Computed values

[hybrid DFT (HSE06)] BrCsI₂(001) [Pnma], 14.5 Å thick layer: electron affinity = 3.65 eV
[DFT (r2SCAN)] WTiSi3C5 [P3m1], neutral Si vacancy (site 3 of 3), 40-atom cell, from the pure elements: E_f = 4.96 eV
[DFT (PBEsol)] AuPd₁₄Zr [P4/mmm], neutral Zr-on-Pd antisite defect (ZrPd) (site 5 of 5), supercell of 32 atoms: electronic DOS in a window of about ±0.4 eV centered on the Fermi energy = 0.894 states/eV per atom
[DFT (r2SCAN)] Cu₂Mg₃Y₃Zn [P31m], Cu-site Ni (NiCu), on 1 of 6 sublattice sites: substitution energy = -0.20 eV
[HISS] BaF₆V₂(11-20) [P-31m], 11.0 Å thick layer (remark: not the ground state): electron affinity = 1.58 eV
[DFT (LDA)] Al₃Ca₂Ir₂(100) [C2/m], 9.4 Å thick layer: electronic DOS in a window of about ±0.2 eV centered on the Fermi energy = 0.622 states/eV per atom
[DFT (PBEsol)] Li3Ag2O4 [C2/m]: volume per atom = 10.9 Å³/atom
[DD-r2SCANH] epsilon-MoO₃, Mo-site Gd (GdMo), on 1 of 8 sublattice sites (remark: doubtful): computed maximum gap around the Fermi energy = 3.074 eV [experiment: undoped MoO3 (orthorhombic alpha-MoO3, Pnma): band gap = 3.2 eV]